PBE+rVV10L run on CuPt-ordered GaInAs₂ (remark: doubtful: it includes the strain energy of another functional's geometry) finished: formation energy from the elements = -0.23 eV/atom
LDA run on Mn₂CsP₂ [I4/mmm], ferromagnetic (remark: doubtful: it includes the strain energy of another functional's geometry) finished: formation energy from the elements = -0.50 eV/atom
PBE run on Bi₂SnHg [R3m] finished: formation energy from the elements = 0.12 eV/atom
AM05 run on L12 YPt3 [Pm-3m] finished: formation energy from the elements = -0.97 eV/atom [experiment: formation enthalpy = -347.6 kJ/mol (direct synthesis calorimetry)]
LDA run on FeSrSO₂ [P4/mmm] finished: formation energy from the elements = -1.67 eV/atom
PBE run on CaGe₆N₈ [Imm2] (remark: doubtful: it includes the strain energy of another functional's geometry) finished: formation energy from the elements = -0.12 eV/atom
optB88-vdW run on Ni₄PtCoFe₂ [Pmmm] (remark: doubtful: it includes the strain energy of another functional's geometry) finished: formation energy from the elements = -0.09 eV/atom
r2SCAN+D4 run on alpha-mercury sulfide (remark: doubtful: it includes the strain energy of another functional's geometry) finished: formation energy from the elements = -0.26 eV/atom [experiment: formation enthalpy = -58.155 kJ/mol, or -0.30137 eV/atom (cinnabar, 298.15 K)]
PBEsol+D3(BJ) run on CuCa2GaSe4 [I-42m] finished: formation energy from the elements = -0.96 eV/atom
PBEsol run on NbTaNa₂O₆ [Pmm2] finished: formation energy from the elements = -2.65 eV/atom
PBE+D3(BJ) run on ZrSnS3Se [P3m1] finished: formation energy from the elements = -1.03 eV/atom
SevenNet-l3i5 (machine-learned potential) run on CrTiN₂ [Pmm2] finished: formation energy from the elements = -1.02 eV/atom
PBE run on CaInAs [P-62m] finished: formation energy from the elements = -0.57 eV/atom
PET-MAD-S 1.6 (machine-learned potential) run on BAlNSb [Pmm2] finished: formation energy from the elements = 0.00 eV/atom
PBEsol run on Cr2F5 [C2/c] finished: formation energy from the elements = -2.40 eV/atom
r2SCAN+rVV10 run on TaAlN [P4/nmm] (remark: doubtful: it includes the strain energy of another functional's geometry) finished: formation energy from the elements = -0.72 eV/atom
r²SCAN run on Au₃Li [I4/mmm] finished: formation energy from the elements = -0.38 eV/atom
vdW-DF-cx run on Pb3O2Se [I4/mmm] finished: formation energy from the elements = -0.72 eV/atom
LDA run on In₄PAs₃ [Pmm2] finished: formation energy from the elements = -0.21 eV/atom
rev-vdW-DF2 run on PbGe₂SnTe₅ [P3m1], P3m1 ordering, 10% unlike pairs finished: formation energy from the elements = -0.15 eV/atom
PBE run on CoVB₂ [I4̄m2] (remark: doubtful: it includes the strain energy of another functional's geometry) finished: formation energy from the elements = -0.59 eV/atom
PBEsol run on Li3In2CoO6 [C2/m] finished: formation energy from the elements = -1.70 eV/atom
PBE run on La2CdPb [Amm2] finished: formation energy from the elements = -0.44 eV/atom
PBEsol+D3(BJ)-ATM run on AlGaIn₂S₆ [P6̄m2] finished: formation energy from the elements = -0.75 eV/atom